Simulation summary

revPBE run on α-germanium telluride (space group #160), -1.5% biaxial strain parallel to (0001) finished: softest optical mode frequency at q = 0 (negative if unstable) = 124.8 cm-1
DFT-PBEsol run on WC-type niobium nitride, under uniaxial strain of -1% in the [0001] direction finished: V/N = 10.5 Å³/atom [observed: unstrained NbN (P-6m2): volume 10.44 Å³/atom (diffraction)]